Formula, Symmetry, Method, Result, observed
Ag₂S₄SiSr, "I-42m, #121", a fit to the RPA's screening (on r2SCAN's bands), range-separation parameter of the model dielectric function 1.30 Å⁻¹, -
GdRh, "Pm-3m, #221", GGA-PBE, maximum atomic magnetic moment μ_max 6.96 μ_B; saturation magnetization 0.00 T; Fermi-level spin polarization magnitude 0.0 %; E(lowest non-FM order) − E(FM) -1 meV per magnetic atom, GdRh (phase not stated): saturation moment per atom 3.3 μB (4.2 K)
Co₂Li₃O₅, "P-1, #2", r2SCAN+U, ΔE_f -1.68 eV atom⁻¹, -
Cs2NiO3, Cmme, r2SCAN+rVV10, maximum atomic magnetic moment μ_max 1.78 μ_B; saturation magnetization 0.00 T; E(lowest non-FM order) − E(FM) -338 meV per magnetic atom, -
EuGa₂Pd, "Cmcm, #63", r²SCAN, maximum atomic magnetic moment μ_max 6.77 μ_B; saturation magnetization 1.03 T; Fermi-level spin polarization magnitude 42 %; E(lowest non-FM order) − E(FM) 8 meV per magnetic atom, -
F₆VZr, "P6₃/mmc, #194", r2SCAN+U, ΔE_f -3.61 eV atom⁻¹, -
C₂CrTi, "P6₃/mmc, #194", r²SCAN, modulus of elasticity in shear 195 GPa; Young's modulus E 473 GPa, -
CrF₇Fe, "Imma, #74", a study of an altermagnet's splitting in HSE06 (with r2SCAN+U's k-mesh correction), average altermagnetic spin splitting (HSE06) 0.028 eV, -
ReRu2B3, I41md, r²SCAN, magnetic moment 0.00 μB per atom, -
KF2, P4/mmm, GGA-PBE, volume 18.5 Å³ per atom, -
Gd₂HgSe₄, "I-42d, #122", r²SCAN, ΔE_f -1.56 eV atom⁻¹, -
As₂Li₃Mn, "Ibam, #72", GGA-PBE, ΔE_f -0.52 eV atom⁻¹, -
Cr₃Fe₃O₈, "R-3m, #166", r²SCAN, volume 10.4 Å³ per atom, -
pyrochlore F₆Hg₂Ni₂O, -, r2SCAN+U+rVV10, volume 12.5 Å³ per atom, volume 12.51 Å³/atom (diffraction)
PtPoO4, P21/c, r2SCAN+rVV10, mass per unit volume 10.29 g/cm³; formation energy ΔE_cp relative to the most competing phases 27 meV per atom; E_coh 4.22 eV atom⁻¹, -
Cr₂Fe₂O₉, "C2/m, #12", r2SCAN+U, volume 20.3 Å³ per atom, -